| Formula | Space group | Functional | Remark | B0 [GPa] | measured |
|---|---|---|---|---|---|
| wurtzite AlP | - | RPBE+D3 | - | 86 | AlP (F-43m): bulk modulus 95 GPa |
| HgCdSSe | Pmm2 | PBEsol | - | 56 | - |
| CuAu-ordered InCuTe2 | P-4m2, tetragonal | PET-OMAD-S (machine-learned potential) | - | 48 | InCuTe2 (I-42d): bulk modulus 36 GPa |
| In7Cu4Sb | R3m, rhombohedral | SevenNet-0 (machine-learned potential) | - | 56 | - |
| SiP | C2/m, monoclinic | rVV10 | - | 37 | - |
| In2GeSiO7 | Cm | MACE-MPA-0 (machine-learned potential) | - | 129 | - |
| wurtzite GaP | - | vdW-DF-C09 | - | 79 | GaP (zinc blende, F-43m): bulk modulus 87.5 GPa (single crystal, single-crystal XRD in diamond anvil cell) |
| FeCoB | Amm2 | PET-OMat-S (machine-learned potential) | - | 234 | - |
| SnCo4Mn2Sb | R-3m, rhombohedral | PET-OMat-S (machine-learned potential) | - | 169 | - |
| Al4P3Sb | Amm2, orthorhombic | GFN1-xTB (tight binding) | - | 72 | - |
| TaAlO4 | I-4m2, tetragonal | MACE-MPA-0 (machine-learned potential) | - | 175 | - |
| MnZn3 | Pm-3m, cubic | SevenNet-0 (machine-learned potential) | not the ground state | 72 | - |
| Zr3PbBa2O9 | P4/mmm, tetragonal | SevenNet-0 (machine-learned potential) | - | 154 | - |
| rock-salt InAs | - | r2SCAN | - | 73 | bulk modulus 40.6 GPa (6-coordinate, high-pressure phase) |
| Al2Zr4CN | P-3m1, trigonal | PET-OMat-S (machine-learned potential) | - | 123 | - |
| Ba3SnHf2O9 | P4/mmm | r2SCAN | - | 167 | - |